Simulation summary

[revPBE] MoZrS4, nanosheet, constrained to the HfZrS4 lattice: DOS near E_F (about ±0.2 eV) = 0.449 states/eV per atom, spin polarization near E_F = 84.35 %, largest local spin magnetic moment μ_spin = 1.488 μ_B
[vdW-DF2] TiV2Si2C5 in #160, constrained to the TiMo2Si2C5 lattice: DOS near E_F (about ±0.2 eV) = 0.535 states/eV per atom, spin polarization near E_F = 15.53 %, largest local spin magnetic moment μ_spin = 0.453 μ_B
[DFT (LDA)] Ni3Cu3Sn2 in #160, external pressure of 20 GPa: DOS near E_F (about ±0.2 eV) = 0.393 states/eV per atom
[DFT (PBEsol)] LuTaS2Se2, nanosheet: DOS near E_F (about ±0.2 eV) = 0.141 states/eV per atom
[DFT (r2SCAN)] MoSnTe4 in #187: DOS near E_F (about ±0.2 eV) = 0.336 states/eV per atom
[DFT (LDA)] ordered Sn0.5Si0.125Ge0.375 in #156, +1.5% biaxial strain parallel to (0001): DOS near E_F (about ±0.2 eV) = 0.085 states/eV per atom, E_strained − E_unstrained = 4.601 meV per atom, average in-plane stress (tensile positive) = 1.783 GPa
[WC] CuGe3Te4 in #65, external pressure of 2 GPa: DOS near E_F (about ±0.2 eV) = 0.399 states/eV per atom
[DFT (PBEsol)] Hf4C3N in R-3m: DOS near E_F (about ±0.2 eV) = 0.153 states/eV per atom
[WC] hexagonal VB2, [1-100] axis strained uniaxially by -0.8%: DOS near E_F (about ±0.2 eV) = 0.412 states/eV per atom, average electron speed at the Fermi level = 4.828 10⁵ m/s
[DFT (PBEsol)] Zr2Ge2PCl in P4mm (remark: doubtful): DOS near E_F (about ±0.2 eV) = 0.194 states/eV per atom
[revPBE] NbRu in #221, constrained to the ZrRu lattice: DOS near E_F (about ±0.2 eV) = 1.756 states/eV per atom, average electron speed at the Fermi level = 3.041 10⁵ m/s
[DFT (PBE)] Ni2GaSb in Pmn21, -1.2% uniaxial strain along [001]: DOS near E_F (about ±0.2 eV) = 0.313 states/eV per atom
[DFT (PBEsol)] RuAl2 in #164: DOS near E_F (about ±0.2 eV) = 0.587 states/eV per atom, average electron speed at the Fermi level = 5.194 10⁵ m/s
[DFT (LDA)] LaAgPbSb in #129, +1.5% biaxial strain parallel to (110): DOS near E_F (about ±0.2 eV) = 0.512 states/eV per atom, E_strained − E_unstrained = 4.015 meV per atom, average in-plane stress (tensile positive) = 1.636 GPa
[DFT (PBE)] In2O2Te in #139, constrained to the Bi2O2Te lattice: DOS near E_F (about ±0.2 eV) = 0.464 states/eV per atom
[DFT (PBEsol)] Ru2RhPt in #156, [1-100] axis strained uniaxially by -2.4% (remark: doubtful: the k-mesh, or the interpolation on it, may be too coarse): DOS near E_F (about ±0.2 eV) = 1.187 states/eV per atom
[DFT (PBE)] VCrN2 in #25: DOS near E_F (about ±0.2 eV) = 0.521 states/eV per atom, average electron speed at the Fermi level = 2.417 10⁵ m/s
[BLYP] NbSi4C5 in #119, [001] axis strained uniaxially by +1%: DOS near E_F (about ±0.2 eV) = 0.354 states/eV per atom
[DFT (PBEsol)] Ru3Ir in #164, -1% biaxial strain parallel to (11-20): DOS near E_F (about ±0.2 eV) = 0.786 states/eV per atom, E_strained − E_unstrained = 6.797 meV per atom, average in-plane stress (tensile positive) = -7.891 GPa
[DFT (r2SCAN)] ordered Nb0.5Ta0.5C in #166: DOS near E_F (about ±0.2 eV) = 0.327 states/eV per atom, average electron speed at the Fermi level = 7.680 10⁵ m/s
[DFT (LDA)] ScGe2InTe5 in #156, external pressure of 4 GPa: DOS near E_F (about ±0.2 eV) = 0.431 states/eV per atom
[DFT (r2SCAN)] LaSb in Fm-3m, on the lattice of YSb: DOS near E_F (about ±0.2 eV) = 0.124 states/eV per atom
[WC+SOC] Nb in Im-3m: DOS near E_F (about ±0.2 eV) = 1.473 states/eV per atom, average electron speed at the Fermi level = 5.728 10⁵ m/s
[DFT (PBEsol)] TiTaCu6 in #25: DOS near E_F (about ±0.2 eV) = 0.480 states/eV per atom
[DFT (PBE)] Fe5Co3Pt2 in #123: DOS near E_F (about ±0.2 eV) = 0.671 states/eV per atom, spin polarization near E_F = -53.46 %, largest local spin magnetic moment μ_spin = 3.143 μ_B
[DFT (PBEsol)] 1T-PdTe2, -1% biaxial strain parallel to (0001): DOS near E_F (about ±0.2 eV) = 0.480 states/eV per atom, E_strained − E_unstrained = 1.844 meV per atom, average in-plane stress (tensile positive) = -1.243 GPa
[rev-vdW-DF2] AlSb2AsTe5 in P3m1 (remark: doubtful): DOS near E_F (about ±0.2 eV) = 0.178 states/eV per atom
[LAK] HfCrNO in #160: DOS near E_F (about ±0.2 eV) = 0.351 states/eV per atom, average electron speed at the Fermi level = 3.045 10⁵ m/s, spin polarization near E_F = -98.22 %, largest local spin magnetic moment μ_spin = 1.390 μ_B
[rSCAN] Mo in #225: DOS near E_F (about ±0.2 eV) = 1.189 states/eV per atom, average electron speed at the Fermi level = 5.664 10⁵ m/s
[DFT (PBEsol)] CuPtAsI in #156: DOS near E_F (about ±0.2 eV) = 0.522 states/eV per atom, average electron speed at the Fermi level = 4.459 10⁵ m/s
[DFT (r2SCAN)] α-Fe: DOS near E_F (about ±0.2 eV) = 0.751 states/eV per atom, average electron speed at the Fermi level = 4.436 10⁵ m/s, spin polarization near E_F = -67.50 %, shear modulus (VRH average) = 66.60 GPa, Young's modulus (Voigt–Reuss–Hill average) = 178.1 GPa, single-crystal elastic constant C11 = 230.5 GPa; vs lab value: shear modulus = 82 GPa (α, 293 K), Young's modulus = 212 GPa (polycrystal, 293 K, flexural resonance), C11 = 237 GPa (α, single crystal)
[DFT (PBE)] CrB-type SrSi in #63, -1.2% biaxial strain parallel to (100): DOS near E_F (about ±0.2 eV) = 0.370 states/eV per atom, E_strained − E_unstrained = 2.298 meV per atom, average in-plane stress (tensile positive) = -1.111 GPa